Computed values

crystal & space group & system & method & remark & result & lab value \\
\hline
Nb₃Se₄ & P6₃/m & - & HSE06 & - & volume 22 Å³ per atom & volume 21.48 Å³/atom (diffraction) \\
Sc₂TiInO₆ & R3 & under 2 GPa & r2SCAN & - & lattice constant a 5.321 Å; lattice constant c 14.27 Å; density 4.964 g/cm³; mean distance to the nearest neighbour 2.048 Å; shortest distance from Sc to its first shell of neighbours 2.063 Å; longest distance from Sc to its first shell of neighbours 2.201 Å & - \\
Ni3Sb & P63/mmc & - & LDA (VWN) & - & density of states within about 0.2 eV of the Fermi level 0.761 states/eV per atom & - \\
C₄H₅F₃O₃ & P1̄ & - & HSE06+D3 & - & theoretical band gap 6.9 eV & - \\
C2H18CdN2O12S2 & P-1 & +1.6% biaxial strain in the (001) plane & LDA & - & theoretical band gap 4.8 eV & - \\
ordered Mg₀.₅Zn₀.₅S & P4̄m2 & biaxial ε∥ = -0.75%, (001) plane & HSE06 & - & lowest optical phonon at the zone centre (negative if imaginary) 102.6 cm⁻¹ & - \\
Ca₆In₂O & Fm3̄m & biaxial ε∥ = +1%, (110) plane & r2SCAN & - & density 3.226 g/cm³; mean distance to the nearest neighbour 2.659 Å; shortest distance from Ca to its first shell of neighbours 2.414 Å; longest distance from Ca to its first shell of neighbours 2.426 Å; strain normal to the (110) plane -0.558 % & - \\
L10 CoPt & P4/mmm & +1% strain applied along the [001] axis & PBEsol & - & volume 13 Å³ per atom & unstrained CoPt (P4/mmm): volume 13.34 Å³/atom (diffraction) \\
calcium titanate (CaTiO₃) & P4mm & - & rigid-ion Morse (force field) & doubtful & volume 11 Å³ per atom & CaTiO3 (Pnma): volume 11.18 Å³/atom (298 K, diffraction) \\
FeSi-type RuGe & - & - & PBEsol & - & shear modulus (Hill average) 87.07 GPa; Young's modulus (Hill average) 227.7 GPa; elastic constant C11 269.6 GPa; elastic constant C12 161.3 GPa; elastic constant C44 119.7 GPa; Poisson's ratio (Hill average) 0.308 & - \\
AgPtCuAl5 & P4mm & on the lattice of CoPtCuAl5 & PBEsol & - & density of states within about 0.2 eV of the Fermi level 0.344 states/eV per atom & - \\
cassiterite (tin dioxide) & - & - & MACE-MPA-0 (machine-learned potential) & - & formation energy -1.8 eV per atom & formation enthalpy -138.8 kcal/mol (rutile) \\
C₉H₉ClN₂O₂ & P1̄ & biaxial ε∥ = +2.4%, (001) plane & r2SCAN+D3(BJ) & - & volume 10 Å³ per atom & unstrained C9H9ClN2O2 (P-1): volume 10.20 Å³/atom (298 K, diffraction) \\
C₄H₁₂F₄O₂Se₂Sn₂ & P1̄ & -1.2% strain applied along the [100] axis & r2SCAN+D3(BJ)-ATM & - & volume 12 Å³ per atom & - \\
CuAu-type NbIr & - & +2% strain applied along the [001] axis & r2SCAN & - & mean transverse strain -0.662 % & - \\
PN2F5 & P1 & - & r2SCAN+D3(BJ) & - & lattice constant a 4.588 Å; lattice constant b 4.865 Å; lattice constant c 5.497 Å; density 2.139 g/cm³; mean distance to the nearest neighbour 1.445 Å & - \\